Calculated properties

With GGA-PBE, we obtain for NaY2ScS4 (C2/m) (+1.5% uniaxial strain along [010]) a longest Na–X distance (X = first-shell neighbor) of 2.801 Å and an average lateral strain of -0.405 %.
Calculations on MoSeTe (P-6m2) (+0.75% uniaxial strain along [1-100]) with optB88-vdW yield a mean atomic volume of 24.4 Å^3/atom.
Calculations on nickel thiophosphate (NiPS3) (C2/m, No. 12) with SCAN yield a largest local spin magnetic moment μ_spin of 1.374 μ_B. When it is measured, the ordered moment is 1.05 μB (monoclinic layered honeycomb, for Ni, quoted from earlier experiment).
With SevenNet-0 (machine-learned potential), we obtain for GaAl7N8 (Pmm2, No. 25) a ΔE_f of -1.33 eV atom⁻¹.
Calculations on Ge3C (P3m1, No. 156) with PET-OMAD-S (machine-learned potential) yield a mean atomic volume of 16.8 Å^3/atom.
Calculations on a sheet of Ta4MoS10 with GGA-PBE yield a work function Φ of 5.88 eV.
With PET-OMat-S (machine-learned potential), we obtain for FeCoMnNi (Pmmm, No. 47) a mean atomic volume of 10.8 Å^3/atom.
Calculations on ScGaB2N4 (Amm2, No. 38) with GGA-PBEsol yield a CBM effective mass of 0.58 m_e.
With GGA-PBEsol, we obtain for TiNb4VN6 (P3m1, No. 156) a ΔE_f of -1.32 eV atom⁻¹.
Calculations on AlInN2 (Pm, No. 6) with GGA-PBE (remark: doubtful: it includes the strain energy of another functional's geometry) yield a ΔE_f of -0.29 eV atom⁻¹.
With TASK, we obtain for HfPtSi (F-43m, No. 216) a calculated E_g of 1.64 eV.
With GGA-PBE, we obtain for Sr2TiPbO6 (P4/mmm, No. 123) a lowest zone-centre optic mode frequency (negative when imaginary) of -284.4 1/cm.
With r²SCAN, we obtain for PbGe2SeTe2 (P3m1, No. 156) a ΔE_f of -0.22 eV atom⁻¹.
Calculations on Mg3Ag4In (R-3m, No. 166) (under biaxial strain of -0.5% in the (0001) plane) with SevenNet-l3i5 (machine-learned potential) yield a mean atomic volume of 19.0 Å^3/atom.
Calculations on Mn2FeTe3 (R32) with GGA-PBE yield a mean atomic volume of 21.1 Å^3/atom.
Calculations on Hf2GeSiO8 (I-4, No. 82) (under biaxial strain of +0.8% in the (001) plane) with HSE06@PBE yield a calculated E_g of 6.48 eV.